Within GGA-PBEsol, Sr2OIBr in Ima2 (+0.75% biaxial strain in the (100) plane) is found to have a static ε_r of 11.3.

Zr3Ti3CuSe2 in P-62m was studied in GGA-PBEsol, where its B_0 equals 142 GPa.

Within r2SCAN meta-GGA, ordered Si0.5Ge0.5 in P-4m2 (+2% [100] uniaxial strain) is found to have a volume per atom of 21.6 Å³ per atom.

Within GGA-PBEsol, BeHg3Te4 in P-4m2 is found to have a volume per atom of 31.2 Å³ per atom.

ZrNbSn in I4/mmm was studied in PBEsol+DMFT, where its maximum PM-phase persistent d-shell moment equals 0.121 μ_B, its largest instantaneous d-electron local moment equals 1.729 μ_B and its QP mass enhancement equals 1.063.

InAl2PAs2 in P3m1 was studied in GGA-PBEsol, where its B_0 equals 70 GPa.

Within PET-OMAD-S (machine-learned potential), LaPdGaZn in R3m (remark: without LO-TO splitting) is found to have an ω_max(Γ) of 199 cm^-1.

VOCl2Br in C2/m was studied in r2SCAN meta-GGA (remark: doubtful), where its electron band mass equals 2.11 m₀.

Within DFT-LDA, LiCoNiGe in F-43m is found to have a density of states N(E) averaged over approximately E_F ± 0.4 eV of 0.520 states/eV per atom.

LaAg4In in F-43m was studied in r2SCAN meta-GGA, where its unit-cell edge length a equals 7.976 Å, its calculated density equals 8.969 g/cm^3, its average nearest-neighbor distance equals 2.976 Å and its average nearest-neighbor distance around Ag (CN = 6) equals 2.820 Å.

RuRhCdSn in F-43m was studied in SOGGA11, where its frequency of the lowest Γ-point optical mode (negative values denote imaginary frequencies) equals 138.8 cm^-1.

Sr2Cr3As2O2 in I-4m2 (at 8 GPa) was studied in MACE-MPA-0 (machine-learned potential) (remark: without LO-TO splitting), where its ω_max(Γ) equals 556 cm^-1.

CsRbTe in P4/nmm (-1.5% equibiaxial strain in (001)) was studied in r2SCAN meta-GGA, where its unit-cell edge length a equals 6.094 Å, its lattice parameter c equals 8.886 Å, its calculated density equals 3.482 g/cm^3, its average nearest-neighbor distance equals 3.748 Å, its minimum distance from Rb to its nearest neighbors equals 3.701 Å and its distance from Rb to its farthest first-shell neighbor equals 3.701 Å.

Within rVV10, GaI in C2/m is found to have an I-site bond length averaged over the 2 nearest neighbours of 2.825 Å.

AlCdPt2In2 in P-4m2 (using the MgCdPt2In2 cell parameters) was studied in GGA-PBEsol, where its frequency of the lowest Γ-point optical mode (negative values denote imaginary frequencies) equals 67.03 cm^-1.

NbNi6Ga in P-6m2 was studied in r2SCAN meta-GGA (remark: doubtful), where its electrical resistivity at 300 K equals 50.5 uOhm cm.

Within DFT-LDA, AlSiCN in P3m1 is found to have a volume per atom of 10.3 Å³ per atom.

MgAuAs in P63mc was studied in DFT-LDA (remark: doubtful: it includes the strain energy of another functional's geometry), where its formation energy equals -0.33 eV atom⁻¹.

AlSiTe in R-3m was studied in DFT-LDA, where its volume per atom equals 26.5 Å³ per atom.

V3Mn6AlGa2 in Immm was studied in GGA-PBEsol (remark: doubtful), where its B_0 equals 213 GPa.

Bi2S2Te in C2/m (+0.75% uniaxial strain along [100]) was studied in PBE0, where its calculated VBM–CBM gap equals 2.26 eV.

Na2AgBr3 in I4/mmm was studied in AM05, where its volume per atom equals 25.8 Å³ per atom.

Within GGA-PBEsol, Li3NbSeTe3 in R3m is found to have a frequency of the lowest Γ-point optical mode (negative values denote imaginary frequencies) of -44.84 cm^-1.

Within WC, β-MoB in Cmcm is found to have a density of states N(E) averaged over approximately E_F ± 0.2 eV of 0.455 states/eV per atom and a ⟨v_F⟩ of 5.798 10⁵ m/s.

Within PET-MAD-S 1.6 (machine-learned potential), Ga3Al2AsSb4 in R3m (-0.8% uniaxial strain along [0001]) is found to have a volume per atom of 27.8 Å³ per atom.

Within GGA-PBEsol, MgHgZn3S3Te2 in Cm is found to have a v_t (polycrystal) of 2.008 km/s and a Debye temperature Θ_D from the average sound velocity of 231.7 K.

Within PBEsol+U, ZnAl2Se4 in P-42m (-0.75% [110] uniaxial strain) is found to have a static ε_r of 9.4.

RbBaAs in F-43m (using the RbBaP cell parameters) was studied in HSE06 hybrid DFT, where its calculated VBM–CBM gap equals 1.52 eV.

D022 VPd3 in I4/mmm (+1% biaxial strain in the (001) plane) was studied in HSE06 hybrid DFT, where its calculated VBM–CBM gap equals 0.00 eV.

Experimentally, unstrained MgO (Fm-3m) has a volume of 9.33 Å³/atom (298 K, diffraction). B1 MgO (+0.75% [111] uniaxial strain) was studied in optPBE-vdW, where its volume per atom equals 9.6 Å³ per atom.

Zr2NbC3 in I4/mmm was studied in GGA-PBEsol, where its phonon-limited basal-plane resistivity at 300 K equals 23.11 uOhm cm, its phonon-limited electrical resistivity ρ_c at 300 K equals 17.40 uOhm cm, its electron-phonon coupling strength λ equals 0.514 and its mean free path of electrons at 300 K equals 6.833 nm.

Within r2SCAN+SOC, ordered Hf0.5Zr0.5RuBi in P-4m2 is found to have a formation energy of -0.28 eV atom⁻¹.